First-principles data

We ran r²SCAN+rVV10 on Sb2Po2Se [R-3m] and found that its magnetization M is 0.0 μB/atom.

When PdScAlTe5 [P-3m1] is calculated with r²SCAN+rVV10, the heat of formation is -0.7 eV per atom.

We ran r²SCAN+rVV10 on In8P6S3 [Imm2] and found that its density ρ is 4.50 g/cm³, its energy above the convex hull of competing phases is 36 meV atom⁻¹ and its energy of cohesion is 3.48 eV per atom.

We ran r2SCAN meta-GGA on the (110) facet of ordered Ba0.25Sr1.75TiTcO6 [Pmmm] and found that its E_surf is 1.3 J/m².

We ran HSE06 hybrid DFT on NaCaBiO4 [P4_122] and found that its volume is 15 Å³ per atom.

We ran r²SCAN+rVV10 on Ba3ScInN4 [P2_1/m] and found that its density ρ is 5.18 g/cm³, its energy above the convex hull of competing phases is 89 meV atom⁻¹, its energy of cohesion is 4.60 eV per atom and its DOS at the Fermi level is 0.17 per eV per atom.

We ran r²SCAN+rVV10 on V3PdSb3 [C2] and found that its density ρ is 7.96 g/cm³, its energy above the convex hull of competing phases is 116 meV atom⁻¹, its energy of cohesion is 4.16 eV per atom and its DOS at the Fermi level is 0.45 per eV per atom.

When V3Si2O7 [C2/m] is calculated with r²SCAN+U, the density ρ is 3.24 g/cm³ and the energy above the convex hull of competing phases is 231 meV atom⁻¹.

When an isolated Zn solute atom in Ni3B2 [P4/mbm] is calculated with r2SCAN meta-GGA, the enthalpy of solution of Zn substituting for Ni is 0.10 eV, the heat of solution of zinc on the nickel sublattice at the solubility limit is 0.42 eV and the misfit volume of substitutional zinc on the nickel sublattice is 2.6 Å³.

We ran r2SCAN meta-GGA on SrRu2O6 [Pnma] and found that its G-modulus is 83 GPa and its elastic modulus is 209 GPa.

When potassium dithioferrate (KFeS2) [C2/c] is calculated with r2SCAN meta-GGA, the density ρ is 2.64 g/cm³ and the energy of cohesion is 3.90 eV per atom. As measured, it has a density of 2.56 g/cm³.

We ran r2SCAN meta-GGA on half-Heusler titanium nickel tin [F-43m] and found that its incompressibility is 137 GPa. Experiment gives it a bulk modulus of 124.9 GPa.

When Fe7Co8Sb [Pm-3m] is calculated with r2SCAN meta-GGA (remark: with spin-orbit coupling), the energy above the convex hull of competing phases is 61 meV atom⁻¹.

We ran r²SCAN+rVV10 on the (101) facet of ZrNbFe4Sn2 [P4/mmm] and found that its E_surf is 2.1 J/m².

We ran r²SCAN+rVV10 on In3P2 [R-3m] and found that its heat of formation is -0.2 eV per atom.

We ran r2SCAN meta-GGA on NbOF [Pmmm] and found that its magnetization M is 0.0 μB/atom.

We ran a learned potential, on a structure that the potential relaxed and DFT didn't on PbCuO2 [Imma] and found that its V_MLIP (MLIP-relaxed geometry, not DFT-relaxed) is 13.88 Å³ per atom, its MLFF formation energy E_form of the MLFF-optimised structure without DFT re-optimisation is -0.933 eV per atom and its MLP-predicted formation energy with respect to competing phases for a structure relaxed by the MLP only, without DFT is 15 meV atom⁻¹.

When the (111) surface of Zr4CoPd4Pb4 [P-43m] is calculated with r2SCAN meta-GGA, the E_surf is 1.5 J/m².

When the (0001) surface of CuAsF6 [R-3] is calculated with r2SCAN meta-GGA (remark: may be polar), the E_surf is 0.2 J/m².

When the (01-11) facet of FeCoAl3 [P3m1] is calculated with r2SCAN meta-GGA, the E_surf is 1.8 J/m².

We ran r2SCAN meta-GGA on SrCuSb2O5 [P-1] and found that its heat of formation is -1.7 eV per atom.

We ran r2SCAN meta-GGA on the (0001) facet of Mn4GaGe [P-6m2] and found that its E_surf is 1.3 J/m².

When LaHfNbO5 [Pbca] is calculated with r2SCAN meta-GGA, the density ρ is 7.85 g/cm³, the energy above the convex hull of competing phases is 69 meV atom⁻¹ and the energy of cohesion is 7.28 eV per atom.

When the (150) surface of YFeSi2 [Cmcm] (no spin) is calculated with DFT (PBEsol), the work function φ is 4.1 eV.

We ran r2SCAN meta-GGA on Sr4O3 [P4/nmm] and found that its magnetization M is 0.0 μB/atom.

When NiGaSe2 [I-42d] is calculated with rev-vdW-DF2, the heat of formation is -0.4 eV per atom.

When MgPdV2O6 [C2/c] is calculated with r²SCAN+U, the density ρ is 4.86 g/cm³ and the energy above the convex hull of competing phases is 62 meV atom⁻¹.

We ran r2SCAN meta-GGA on ordered Sr0.5Ca0.5GeO3 [Pmn2_1] and found that its volume is 11 Å³ per atom.

We ran r²SCAN+rVV10 on Ga2AlSbSe3 [Cm] and found that its incompressibility is 49 GPa.

We ran r2SCAN meta-GGA on Sr3O2(SO4) [P-1] and found that its theoretical minimum vertical gap between the valence and conduction bands is 3.74 eV.

We ran r2SCAN meta-GGA on GaSi3N5 [Pna2_1] and found that its volume is 11 Å³ per atom.

When BeB9O13(OH)3 [P1] is calculated with r2SCAN meta-GGA, the magnetization M is 0.0 μB/atom.